Mo$_3$NbS$_8$ [P$\bar{6}$m2]; GFN1-xTB (tight binding) (remark: doubtful: it relaxed to a cell whose proportions differ from the given one's by over 8%); cell volume per atom 17.4 Å³ per atom
B11 CuTi, at 8 GPa; PET-MAD-S 1.6 (machine-learned potential); cell volume per atom 13.4 Å³ per atom [expt.: CuTi (P4/nmm) at ambient pressure: volume 14.22 Å³/atom (diffraction)]
Bi$_2$PbTe$_4$ [I$\bar{4}$m2]; GFN1-xTB (tight binding); cell volume per atom 32.3 Å³ per atom
WP [I4$_1$md], +2% uniaxial strain along [100]; GGA-PBEsol; cell volume per atom 14.4 Å³ per atom [expt.: unstrained WP (Pnma): volume 14.39 Å³/atom (diffraction)]
ZnCdSSe [P3m1], +2.4% biaxial strain in the (0001) plane; GGA-PBE; cell volume per atom 25.6 Å³ per atom
Sc$_4$YN$_5$ [Immm], +1.5% biaxial strain in the (001) plane; GGA-PBE; cell volume per atom 12.4 Å³ per atom
α-quartz SiO$_2$ [P3$_2$21]; MS2; cell volume per atom 12.7 Å³ per atom [expt.: volume 12.56 Å³/atom (diffraction)]
Ta$_2$ScAlO$_8$ [P2]; SevenNet-l3i5+D3(BJ) (machine-learned potential); cell volume per atom 11.0 Å³ per atom
MoRu [P4/mmm]; SevenNet-l3i5 (machine-learned potential); cell volume per atom 14.9 Å³ per atom
Zr$_2$SiGeO$_8$ [Pmmm]; MACE-MPA-0 (machine-learned potential); cell volume per atom 11.2 Å³ per atom
Sn$_3$Au [Pm$\bar{3}$m]; GGA-PBE; cell volume per atom 25.0 Å³ per atom
In$_2$K$_2$IClBr$_2$ [P4mm]; GGA-PBEsol; cell volume per atom 30.9 Å³ per atom